Crystal & Space group & Method & Average volume per atom [A^3/atom] & measured \\
\hline
rock-salt zirconium monocarbide & #225 & revTPSS & 13 & volume 12.98 Å³/atom (298 K, diffraction) \\